A15 V3Ge in Pm-3n by DFT (r2SCAN) → computed bandgap energy 0.00 eV [experiment: band gap 0 eV (a metal, no gap)]
antifluorite rubidium sulfide by PET-MAD-S 1.6 (machine-learned potential) → atomic volume 38.9 Å^3/atom [experiment: volume 37.31 Å³/atom (diffraction)]
Nb2TaCN2 in P3m1 by PET-MAD-S 1.6 (machine-learned potential) → incompressibility 263 GPa
tr3-calcium disilicide, +2.4% uniaxial strain along [1-100], other dimensions held by PET-OMat-S (machine-learned potential) → E<sub>strain</sub> 5.180 meV/atom, uniaxial stress (tension positive) 2.903 GPa
rhombohedral bismuth in No. 166, at 2 GPa by DFT (PBEsol) → Hill-averaged shear modulus G<sub>H</sub> 19.36 GPa, Young's modulus (Voigt–Reuss–Hill average) 51.56 GPa, C11 90.80 GPa, C12 37.27 GPa, C13 38.72 GPa, C33 58.87 GPa [experiment: Bi (R-3m) at ambient pressure: shear modulus 12 GPa, Young's modulus 32 GPa (in tension), C13 24.5 GPa (single crystal, 300 K), C33 38.2 GPa (single crystal, 295 K); Bi (trigonal, R-3m) at ambient pressure: C11 63.7 GPa (single crystal, 298 K, adiabatic), C12 24.7 GPa (single crystal, 293 K, ultrasonic)]
indium phosphide, -2.25% uniaxial strain along [001], other dimensions held by DFT (PBE) → computed bandgap energy 0.71 eV [experiment: unstrained InP (cubic (-43m), F-43m): band gap 1.35 eV]
Zr<sub>3</sub>MoN<sub>4</sub> in No. 187 by PET-OMAD-S (machine-learned potential) (remark: without LO-TO splitting) → top zone-centre optical mode 621 cm-1
antifluorite lithium telluride, -1.2% uniaxial strain along [111] by DFT (PBEsol) → atomic volume 22.2 Å^3/atom [experiment: unstrained Li2Te (Fm-3m): volume 22.93 Å³/atom (diffraction)]
ZrIr3 in Pm-3m, on the lattice of TiIr3 by WC → electronic DOS in a window of about ±0.2 eV centered on the Fermi energy 0.599 states/eV per atom, average electron speed at the Fermi level 5.852 10⁵ m/s
WC-type niobium nitride in No. 187, at 4.5 GPa by DFT (PBEsol) → electronic DOS in a window of about ±0.2 eV centered on the Fermi energy 0.119 states/eV per atom, directionally averaged bare plasma frequency 1.710 eV, basal-plane Drude plasma energy ħω_p 1.825 eV, orientationally averaged ρλ figure of merit 54.75 10⁻¹⁶ Ω m², basal-plane ρλ 49.06 10⁻¹⁶ Ω m², ρλ along the c-axis 71.28 10⁻¹⁶ Ω m² [experiment: NbN (Fm-3m): plasma energy 7.17 eV (film, 295 K, Drude-Lorentz fit to published optical spectra), plasma energy 10.6 eV (film, ellipsometry)]
ScZr<sub>3</sub> in No. 221 by PET-OMAD-S (machine-learned potential) → atomic volume 22.2 Å^3/atom
fluorite-type niobium dihydride, +2.4% uniaxial strain along [001], other dimensions held by DFT (r2SCAN) (remark: without LO-TO splitting) → top zone-centre optical mode 1260 cm-1
cooperite (platinum(II) sulfide), -4.5% biaxial strain in the (001) plane by DFT (PBE) (remark: doubtful: the gap is so narrow that the bands may be crossed or inverted) → computed minimum vertical band gap 0.141 eV [experiment: PtS (tetragonal, B17, P42/mmc): band gap 0.64 eV (polycrystal, thermal gap, p-type)]
Al<sub>3</sub>NiCu in No. 156 by PET-OMat-S (machine-learned potential) → atomic volume 14.2 Å^3/atom
beta-strontium cyanamide, -0.8% biaxial strain in the (0001) plane by DFT (PBEsol) → harmonic mean of the directional hole effective masses 0.852 m_0, E<sub>strain</sub> 0.712 meV/atom, mean biaxial stress (tension positive) -0.731 GPa
zinc-blende ZnS in F-43m, +1.6% biaxial strain in the (001) plane by GW (G₀W₀@PBE) → computed bandgap energy 3.24 eV [experiment: unstrained ZnS (β, F-43m): band gap 3.6 eV (0 K)]